When cinnabar (mercuric sulfide) [#154] (-0.8% biaxial strain in the (11-20) plane) is calculated with PET-MAD-S 1.6+D3(BJ) (machine-learned potential) (remark: without LO-TO splitting), the highest-frequency Γ mode without LO–TO splitting is 337 cm^-1. In experiments on unstrained HgS (P3121), the highest zone-centre phonon is 342 cm⁻¹ (Raman and infrared spectroscopy).